Crystal & Symmetry & Case & Theory & Result & experiment \\
\hline
Na5Sb5P6H2 & Cm & - & PET-OMat-S (machine-learned potential) & E$_{form}$ -0.07 eV per atom & - \\
PbGeC$_2$ & P$\bar{4}$m2 & - & PBE+D3 & computed band gap E$_g$ 1.13 eV & - \\
Cd$_2$BiCl & P$\bar{6}$m2 & - & RPBE & computed band gap E$_g$ 0.00 eV & - \\
CdIn$_2$SnO$_6$ & P$\bar{6}$m2 & on the lattice of ZnIn2SnO6 & PBEsol & density of states N(E) averaged over approximately E$_F$ ± 0.2 eV 0.088 states/eV per atom & - \\
trigonal Se & P3221 & at 6 GPa & PBE+D3(BJ) & volume 21.1 Å3/atom & Se (P3221) at ambient pressure: volume 27.10 Å³/atom (diffraction) \\
VPtSi & F$\bar{4}$3m & - & SevenNet-l3i5 (machine-learned potential) & volume 16.4 Å3/atom & - \\
HfSSe & C2/m & - & PET-MAD-S 1.6+D3(BJ) (machine-learned potential) & lowest Γ-point phonon frequency excluding acoustic modes (imaginary reported as negative) 56.41 cm^-1 & - \\
MnFe$_3$ & P4/mmm & - & LDA & density ρ 8.909 g cm⁻³; mean nearest-neighbour distance 2.378 angstrom; unit-cell parameter a 2.734 angstrom; lattice parameter c 5.546 angstrom; minimum pair distance r$_{min}$ around Fe sites 2.377 angstrom & - \\